Computed values

[PET-OMat-S (machine-learned potential)] hexagonal rhodium boride (Rh2B3) in P63/mmc (remark: without LO-TO splitting): highest optical phonon frequency at Γ = 631 1/cm
[DFT-PBEsol] tetragonal lanthanum zinc aluminum silicide (LaZnAl2Si) in I4mm (remark: without LO-TO splitting): highest optical phonon frequency at Γ = 328 1/cm
[DFT-PBEsol] SiO2 in I41/amd (remark: without LO-TO splitting): highest optical phonon frequency at Γ = 923 1/cm [expt.: SiO2 (P42/mnm): highest zone-centre phonon = 966.2 cm⁻¹ (Raman)]
[DFT-PBEsol] hexagonal Fe-Ni compound Fe3Ni in P63/mmc (remark: not the ground state; doubtful: the run may have ended in a false, metastable or unconverged electronic or spin state; without LO-TO splitting): highest optical phonon frequency at Γ = 312 1/cm
[MACE-MPA-0 (machine-learned potential)] tetragonal ordered Mg0.5Hg0.5SnP2 in I-4, +1.6% uniaxial strain along [001], other dimensions held (remark: without LO-TO splitting): highest optical phonon frequency at Γ = 335 1/cm
[DFT-PBEsol] monoclinic ordered Mg0.5Cd0.25Zn0.25Te in Cm, +1.5% uniaxial strain along [010] (remark: without LO-TO splitting): highest optical phonon frequency at Γ = 261 1/cm
[DFT-PBEsol] hexagonal Pt-Ag-Ga compound PtAgGa6 in P-6m2 (remark: without LO-TO splitting): highest optical phonon frequency at Γ = 188 1/cm
[DFT-PBEsol] tetragonal Fr2WOCl5 in I4mm, +3% biaxial strain in the (001) plane (remark: without LO-TO splitting): highest optical phonon frequency at Γ = 953 1/cm
[DFT-HSE06] rhombohedral francium zinc antimonide (Fr4ZnSb2) in R-3m (remark: without LO-TO splitting): highest optical phonon frequency at Γ = 270 1/cm
[DFT-PBEsol] B20 NiSi, -2% biaxial strain in the (001) plane (remark: without LO-TO splitting): highest optical phonon frequency at Γ = 396 1/cm [expt.: NiSi (Pnma): highest zone-centre phonon = 398 cm⁻¹ (film, Raman scattering at room temperature)]
[DFT-r2SCAN] hexagonal magnesium strontium bromide (Mg2SrBr6) in P-62m (remark: without LO-TO splitting): highest optical phonon frequency at Γ = 241 1/cm
[HSE12] CaMgGa3 in I-4m2, on the lattice of CaZnGa3 (remark: without LO-TO splitting): highest optical phonon frequency at Γ = 288 1/cm
[DFT-r2SCAN] VFeCoZn in F-43m (remark: without LO-TO splitting): highest optical phonon frequency at Γ = 287 1/cm
[SevenNet-0 (machine-learned potential)] monoclinic ordered InGa0.5Al0.5Sb0.5As2.5 in Cm, +4.5% uniaxial strain along [001] (remark: without LO-TO splitting): highest optical phonon frequency at Γ = 291 1/cm
[MACE-MPA-0 (machine-learned potential)] hexagonal nickel zinc silicide (Ni3ZnSi2) in P6/mmm (remark: without LO-TO splitting): highest optical phonon frequency at Γ = 383 1/cm
[DFT-PBEsol] Nb2WVC4 in Cm (remark: without LO-TO splitting): highest optical phonon frequency at Γ = 696 1/cm
[PET-MAD-S 1.6 (machine-learned potential)] ZrNbSb in I4/mmm, +2% biaxial strain in the (100) plane (remark: without LO-TO splitting): highest optical phonon frequency at Γ = 218 1/cm
[DFT-r2SCAN] monoclinic beryllium cadmium selenide (BeCdSe2) in Cm (remark: without LO-TO splitting): highest optical phonon frequency at Γ = 495 1/cm
[r2SCAN+D3(BJ)] tetragonal ordered In0.2Al0.8P in I-4m2 (remark: without LO-TO splitting): highest optical phonon frequency at Γ = 479 1/cm
[PET-MAD-S 1.6 (machine-learned potential)] trigonal zirconium molybdenum indium carbide (Zr3MoIn2C2) in P3m1 (remark: without LO-TO splitting): highest optical phonon frequency at Γ = 578 1/cm
[DFT-HSE06] Li2GeSSe2 in Imm2 (remark: without LO-TO splitting): highest optical phonon frequency at Γ = 365 1/cm
[PET-OMAD-S (machine-learned potential)] orthorhombic Zn-Al compound Zn3Al5 in Cmmm (remark: without LO-TO splitting): highest optical phonon frequency at Γ = 298 1/cm
[EAM (force field)] orthorhombic Nb in Fddd, -0.75% biaxial strain in the (010) plane (remark: without LO-TO splitting): highest optical phonon frequency at Γ = 187 1/cm
[DFT-PBEsol] tetragonal V-Pt compound V8Pt in I4/mmm (remark: without LO-TO splitting): highest optical phonon frequency at Γ = 344 1/cm